First-principles data

Within LDA, C24H16 (P21) (at 2 GPa) is found to have a calculated energy band gap of 0.7 eV. Measurements on C24H16 (P21) find an optical gap of 2.21 eV (film, UV-vis absorption onset).